Calculated properties

Compound & Symmetry & Case & Method & Remark & Result & experiment \\
\hline
BaCuNiF6 & C2 & - & MACE-MPA-0 (machine-learned potential) & - & lowest ω$_{opt}$(Γ) (< 0 if imaginary) 71.09 1/cm & - \\
BaVBr$_6$ & R-3 & - & LDA+U & - & calculated VBM–CBM gap 0.73 eV & - \\
MoCoPd$_2$ & P4/mmm & - & DFT (PBEsol) & - & DOS within ~0.2 eV of E$_F$ 1.299 states/eV per atom; Fermi velocity averaged over the Fermi surface 2.372 10⁵ m/s; DOS spin polarization near E$_F$ 32.05 %; highest spin magnetic moment among all atomic sites 0.512 μ_B & - \\
CB$_4$Cl$_6$O & R3m & under 0.5 GPa pressure & HSE06+D3 & - & calculated E$_g$^dir 5.453 eV & - \\
Sr2CdZnO2S2 & P3m1 & - & TASK & - & calculated VBM–CBM gap 3.76 eV & - \\
Ca2V3O8 & C2/m & +1.5% biaxial strain in the (001) plane & DFT-LDA & - & DOS within ~0.4 eV of E$_F$ 0.418 states/eV per atom; DOS spin polarization near E$_F$ 95.72 %; highest spin magnetic moment among all atomic sites 1.091 μ_B & - \\
AuMg5Ga4 & R-3m & - & r2SCAN meta-GGA & - & density ρ 5.190 g/cm3; mean NN distance 2.845 Å; cell parameter a 3.175 Å; cell parameter along the c axis 65.67 Å; average nearest-neighbor distance at the 12-coordinate Mg site 3.015 Å & - \\
Ga$_4$Al$_3$P$_4$As$_3$ & Imm2 & - & HSE06 hybrid DFT & - & formation energy -0.58 eV per atom & - \\
CoPtNi$_2$Si$_4$ & Amm2 & 50% unlike-species pairs, Amm2 ordering & r2SCAN meta-GGA & - & average volume per atom 12.0 Å^3/atom & - \\
RbLi2BrCl2 & No. 71 & uniaxial [010] strain of +1.6%, laterally clamped & N12-SX & doubtful & direction-averaged hole mass m$_h$ (harmonic mean) 1.553 m_e & - \\
Ta$_2$Ru$_7$Co & P3m1 & - & PET-OMat-S (machine-learned potential) & - & formation energy 0.07 eV per atom & - \\
Tl$_3$SeO$_4$F & I4/mcm & - & HSE06@PBE & - & calculated E$_g$^dir 4.089 eV & - \\
CaIr$_2$Pb$_7$ & I4/mmm & - & r2SCAN+rVV10+SOC & - & average volume per atom 25.7 Å^3/atom & - \\
Pt$_4$S$_3$SeTe$_4$ & P3m1 & - & DFT-LDA & doubtful: it includes the strain energy of another functional's geometry & formation energy -0.01 eV per atom & - \\
Mn2FeSi & I4/mmm & - & PBEsol+SOC & doubtful & magnetization M 0.50 Bohr magnetons per atom & - \\
MgZn$_3$O$_4$ & Pm & - & GW (G0W0 from PBE) & - & calculated E$_g$^dir 2.587 eV & MgZn3O4 (alloy, P63mc): band gap 3.83 eV (film, optical absorption) \\
Ba$_3$Ga$_4$Ge$_2$ & C2/m & biaxially strained by -1.5% in the (001) plane & r2SCAN meta-GGA & - & cell parameter a 12.53 Å; unit-cell parameter b 4.306 Å; cell parameter along the c axis 9.172 Å; density ρ 5.617 g/cm3; mean NN distance 2.816 Å; minimum distance from Ba to its nearest neighbors 3.484 Å & - \\
Y$_5$HfN$_6$ & C2/m & - & AM05 & - & calculated VBM–CBM gap 0.00 eV & - \\
WFe$_4$ & I4/m & - & DFT (PBEsol) & doubtful & formation energy 0.07 eV per atom & - \\
NbPt$_5$Cu$_2$ & I4/mmm & - & r2SCAN meta-GGA & - & formation energy -0.46 eV per atom & - \\
Tl$_2$TeO$_2$F$_4$ & I4/m & - & HSE06 hybrid DFT & - & calculated VBM–CBM gap 4.34 eV & - \\
C4H4Cl2HgN2O & P21/c & at 6 GPa & r2SCAN+rVV10 & - & effective mass of electrons 1.43 m_e & - \\
SnVF$_5$ & Immm & ferromagnetic configuration & r2SCAN meta-GGA & - & magnetization M 0.29 Bohr magnetons per atom & - \\
La$_2$AlLuO$_6$ & Pm & - & MACE-MPA-0 (machine-learned potential) & - & formation energy -3.49 eV per atom & - \\
Na$_4$K$_2$I$_5$Cl & C2/m & under +1.2% shear between [010] and [001] & r2SCAN meta-GGA & doubtful: the cell may not be fully relaxed & elastic strain energy 0.169 meV/atom & - \\
CsNbN2 & Fd-3m & - & DFT (PBEsol) & - & average volume per atom 21.5 Å^3/atom & - \\
C4MnN6 & P4_2/mnm & - & HSE06 hybrid DFT & not the ground state & calculated VBM–CBM gap 4.21 eV & - \\
TaCo$_6$Ti$_5$ & Cmmm & under 5 GPa pressure & mTASK & - & DOS within ~0.4 eV of E$_F$ 0.544 states/eV per atom; DOS spin polarization near E$_F$ 65.04 %; highest spin magnetic moment among all atomic sites 1.465 μ_B & - \\
Hf3V2C3N2 & I4/mmm & - & r2SCAN meta-GGA & - & second-order elastic constant C$_{33}$ 474.1 GPa; second-order elastic constant C$_{44}$ 154.9 GPa; ν$_H$ 0.217; v$_L$ (polycrystal) 6.865 km s⁻¹; v$_t$ (polycrystal) 4.126 km s⁻¹; elastic-constant Debye temperature T$_D$ 612.2 K & - \\
NpO$_2$F$_2$ & R-3m & uniaxial strain ∥ [11-20]: +2% & MACE-MPA-0+D3(BJ) (machine-learned potential) & - & elastic strain energy 1.171 meV/atom; uniaxial stress σ (positive in tension) 1.428 GPa & - \\
Sr$_2$BiNbO$_6$ & C2/m & - & OFR2 & - & calculated E$_g$^dir 2.076 eV & - \\
ZrCo$_5$Al$_2$ & R-3m & - & MACE-MPA-0 (machine-learned potential) & - & lowest ω$_{opt}$(Γ) (< 0 if imaginary) 101.2 1/cm & - \\